Q: What does HSE06 hybrid DFT give for Mg3TeO6 (R-3)?
A: The E<sub>f</sub> is -2.18 eV/atom.

Task: estimate the r2SCAN meta-GGA result for Sc<sub>6</sub>C<sub>2</sub>O<sub>3</sub> (C2/m, No. 12).
Answer: E<sub>f</sub> -2.17 eV/atom

Q: What does r2SCAN meta-GGA give for Gd<sub>2</sub>MgO<sub>4</sub> (Pnma, No. 62)?
A: The E<sub>f</sub> is -3.29 eV/atom.

Task: estimate the HSE06 hybrid DFT result for double perovskite Ba<sub>2</sub>InNbO<sub>6</sub>.
Answer: E<sub>f</sub> -2.70 eV/atom

Q: What does r2SCAN meta-GGA give for Mo<sub>2</sub>SbAs<sub>3</sub>O<sub>12</sub> (Pm, No. 6)?
A: The E<sub>f</sub> is -1.63 eV/atom.

Q: What does r2SCAN meta-GGA give for columbite-type CdV<sub>2</sub>O<sub>6</sub>?
A: The E<sub>f</sub> is -2.28 eV/atom.

Q: What does r2SCAN meta-GGA give for C16 Zr2Ni (I4/mcm)?
A: The E<sub>f</sub> is -0.30 eV/atom.
As measured, it has a formation enthalpy of -93.5 kJ/mol (by direct synthesis calorimetry).

Q: What does HSE06 hybrid DFT give for TiSi<sub>2</sub>O<sub>6</sub> (C2/c, No. 15)?
A: The E<sub>f</sub> is -2.99 eV/atom.

Task: estimate the r²SCAN+U+rVV10 result for Li3As (P63/mmc).
Answer: E<sub>f</sub> -0.81 eV/atom
In the lab, Li3As (P63/mmc) shows a formation enthalpy of -340 kJ/mol.

Task: estimate the r²SCAN+rVV10 result for Ge4Se3S (P-1).
Answer: E<sub>f</sub> -0.23 eV/atom

Task: estimate the HSE06 hybrid DFT result for LaAuO<sub>2</sub> (R-3m, No. 166).
Answer: E<sub>f</sub> -2.26 eV/atom

Task: estimate the r2SCAN meta-GGA result for D024 HfPd<sub>3</sub> (P6<sub>3</sub>/mmc, No. 194).
Answer: E<sub>f</sub> -0.89 eV/atom
When it is measured, the formation enthalpy is -354 kJ/mol.

Q: What does r²SCAN+rVV10 give for La<sub>2</sub>UTc<sub>2</sub> (C2/c, No. 15)?
A: The E<sub>f</sub> is -0.11 eV/atom.

Q: What does r2SCAN meta-GGA give for Y8C3N (R-3m)?
A: The E<sub>f</sub> is -0.63 eV/atom.

Task: estimate the r2SCAN meta-GGA result for Ni<sub>3</sub>RhSi<sub>4</sub> (Pm, No. 6).
Answer: E<sub>f</sub> -0.56 eV/atom

Task: estimate the r2SCAN meta-GGA result for ScHf<sub>5</sub>N<sub>3</sub> (C2/m, No. 12).
Answer: E<sub>f</sub> -1.35 eV/atom

Task: estimate the r2SCAN meta-GGA result for Na3ScF6 (P21/c).
Answer: E<sub>f</sub> -3.54 eV/atom

Task: estimate the r²SCAN+rVV10 result for ordered HgSe<sub>0.75</sub>S<sub>0.25</sub> (P3<sub>2</sub>21, No. 154).
Answer: E<sub>f</sub> -0.25 eV/atom

Q: What does r²SCANh give for ZnTiN<sub>2</sub> (Pna2<sub>1</sub>, No. 33)?
A: The E<sub>f</sub> is -1.10 eV/atom.

Q: What does r2SCAN meta-GGA give for Pd<sub>5</sub>Ag<sub>2</sub>Sb (I4/mmm, No. 139)?
A: The E<sub>f</sub> is -0.25 eV/atom.

Task: estimate the r2SCAN meta-GGA result for V2WMo (F-43m).
Answer: E<sub>f</sub> -0.09 eV/atom

Task: estimate the HSE06 hybrid DFT result for Sr<sub>3</sub>P<sub>2</sub>O<sub>2</sub>S<sub>6</sub> (P-3, No. 147).
Answer: E<sub>f</sub> -1.73 eV/atom

Q: What does r²SCAN+rVV10 give for Nd4ZnTe3 (Cmmm)?
A: The E<sub>f</sub> is -1.36 eV/atom.

Q: What does HSE06 hybrid DFT give for SnF<sub>3</sub> (Fm-3m, No. 225)?
A: The E<sub>f</sub> is -2.49 eV/atom.